First-principles data

When ordered Sn₀.₅Si₀.₅C [P4̄m2, tetragonal] (biaxially strained by +2.4% in the (001) plane) is calculated with PBE, the lowest zone-centre optic mode frequency (negative when imaginary) is 232.2 cm^-1, the average high-frequency dielectric constant is 8.841 and the long-wavelength refractive index n_∞ averaged over polarisation directions is 2.973.
When SiGe₂N₄ [P2₁/m, monoclinic] (biaxially strained by +3% in the (010) plane) is calculated with PBEsol, the longest Ge–X distance (X = first-shell neighbor) is 1.897 Å and the ε_zz (z normal to the (010) plane) is -1.133 %.
When VSn₂S₆ [P3̄m1, trigonal] ([0001] axis strained uniaxially by +3%) is calculated with rev-vdW-DF2, the cell volume per atom is 21.7 Å³/atom.
When WC-type NbN [P-6m2] is calculated with PET-OMAD-S (machine-learned potential), the cell volume per atom is 10.7 Å³/atom. As measured, NbN (P-6m2) has a volume of 10.44 Å³/atom (diffraction).
We ran LDA on Ti₃AlN [Pm3̄m, cubic] (remark: without LO-TO splitting) and found that its highest optical phonon frequency at Γ is 683 cm^-1.
We ran r2SCAN on a sheet of Bi2Se2Te and found that its electron affinity (EA) is 4.81 eV.
We ran r2SCAN on Ti₂AgCu [P4mm, tetragonal] (+2.25% shear deformation between [001] and [100]) and found that its D(E) averaged from about 0.2 eV below to about 0.2 eV above E_F is 0.546 states/eV per atom and its mean magnitude of the group velocity on the Fermi surface is 3.809 10⁵ m/s.
When Zn₂Sn₂P₃As [C2, monoclinic] (biaxially strained by -1% in the (010) plane) is calculated with PBE, the conduction-band effective mass is 0.04 m_0.
We ran PBEsol on TaAl [P4/mmm] (+1% uniaxial strain along [001]) and found that its cell volume per atom is 16.5 Å³/atom.
When AlB2Sb3 [Fmm2] is calculated with LDA, the ΔE_f is 0.82 eV per atom.
When PtPb₂ [P3̄m1, trigonal] is calculated with PBE, the D(E) averaged from about 0.2 eV below to about 0.2 eV above E_F is 0.457 states/eV per atom and the mean magnitude of the group velocity on the Fermi surface is 9.687 10⁵ m/s.
When Li₂Ti₂VO₇ [P2₁/m, monoclinic] is calculated with PBE+U, the cell volume per atom is 11.1 Å³/atom.
When ilmenite-type MnSnO₃ (12 GPa) is calculated with PBEsol, the cell volume per atom is 11.2 Å³/atom. Experiment gives MnSnO3 (R-3) at ambient pressure a volume of 12.02 Å³/atom (diffraction).
We ran revPBE on body-centered cubic Ag and found that its cell volume per atom is 18.9 Å³/atom. Measurements on Ag (Fm-3m) find a volume of 17.06 Å³/atom (diffraction).
When IrCo₇ [P6̄m2, hexagonal] is calculated with PBEsol, the D(E) averaged from about 0.2 eV below to about 0.2 eV above E_F is 0.949 states/eV per atom, the spin polarization P close to the Fermi level is -38.30 % and the highest spin moment of any atom is 1.742 Bohr magnetons.
We ran PBE+U on CoZnO₂ [Cm, monoclinic] and found that its calculated band-gap energy is 0.52 eV.
When Ti₇TaSiC₃ [Cm, monoclinic] (+1.5% shear deformation between [001] and [010]) is calculated with PET-OMAD-S (machine-learned potential), the E_strained − E_unstrained is 0.058 meV per atom and the shear stress τ is 0.092 GPa.
We ran HSE06 on Ti₃GeO₈ [Pm, monoclinic] and found that its calculated band-gap energy is 4.59 eV.
We ran PBE on ordered Ga₀.₇₅Al₀.₂₅N [P4̄3m, cubic] ([111] axis strained uniaxially by -1%) and found that its lowest zone-centre optic mode frequency (negative when imaginary) is 186.2 cm^-1, its average high-frequency dielectric constant is 5.572, its long-wavelength refractive index n_∞ averaged over polarisation directions is 2.361 and its optical anisotropy Δn (n_e − n_o) is -0.016.
When cubic BaSnO₃ [Pm3̄m, cubic] (+1% strain along [001], no Poisson relaxation) is calculated with PBEsol, the E_strained − E_unstrained is 1.018 meV per atom and the tension-positive uniaxial stress is 2.692 GPa.
We ran PBEsol on RhCo [P4/mmm, tetragonal] and found that its net magnetic moment μ is 0.78 μ_B/atom.
We ran r2SCAN on Li₂Cu₂NCl [Immm, orthorhombic] (biaxially strained by +1.5% in the (010) plane) (remark: doubtful) and found that its conduction-band effective mass is 0.67 m_0.
We ran rev-vdW-DF2 on SnPb3O4 [I4mm] (-1.2% biaxial strain in the (001) plane) and found that its lattice constant a is 5.560 Å, its lattice constant c is 10.18 Å, its density ρ is 8.488 g/cm^3, its average distance from each atom to its closest neighbor is 2.255 Å, its shortest center-to-vertex distance in the O coordination polyhedron is 2.205 Å and its longest O–X distance (X = first-shell neighbor) is 2.341 Å.
We ran r2SCAN+rVV10 on LiInAuSn [F4̄3m, cubic] (remark: doubtful: it includes the strain energy of another functional's geometry) and found that its ΔE_f is -0.20 eV per atom.
When cubic perovskite BaNbO₃ is calculated with r2SCAN, the D(E) averaged from about 0.2 eV below to about 0.2 eV above E_F is 0.251 states/eV per atom, the Hill shear modulus is 96.87 GPa, the Hill Young's modulus E_H is 247.5 GPa, the C11 is 340.1 GPa, the C12 is 107.9 GPa and the C44 is 85.80 GPa.
We ran HSE03 on MnPS₃ [C2/m, monoclinic] (biaxially strained by +1% in the (001) plane) and found that its calculated band-gap energy is 2.48 eV. When unstrained MnPS3 (monoclinic, C2/m) is measured, the band gap is 3.0 eV.
We ran r2SCAN on Sn₇ZnSe₈ [Cm, monoclinic] (remark: doubtful: it includes the strain energy of another functional's geometry) and found that its ΔE_f is -0.41 eV per atom.
We ran MACE-MPA-0 (machine-learned potential) on Cu₄In₃Sn [Pmm2, orthorhombic] (remark: without LO-TO splitting) and found that its highest optical phonon frequency at Γ is 175 cm^-1.
We ran PBE on tetragonal Mo5Si3 [I4/mcm] and found that its cell volume per atom is 14.6 Å³/atom. Measurements on Mo5Si3 (I4/mcm) find a volume of 14.17 Å³/atom (diffraction).
When AgAlO₂ [P6₃/mmc, hexagonal] ((0001) in-plane biaxial strain of +1.5%, no out-of-plane cell relaxation) is calculated with HSE06@PBE, the calculated band-gap energy is 2.83 eV. Measurements on unstrained AgAlO2 (orthorhombic β, Pna21) find a band gap of 2.95 eV.
We ran LDA on MgZnHgTe₃ [C222, orthorhombic] (remark: doubtful: it includes the strain energy of another functional's geometry) and found that its ΔE_f is -0.44 eV per atom.
When TiMoSSe₃ [P3m1, trigonal] (biaxially strained by -1% in the (0001) plane) is calculated with PBE+D3(BJ), the ε_zz (z normal to the (0001) plane) is 0.476 %.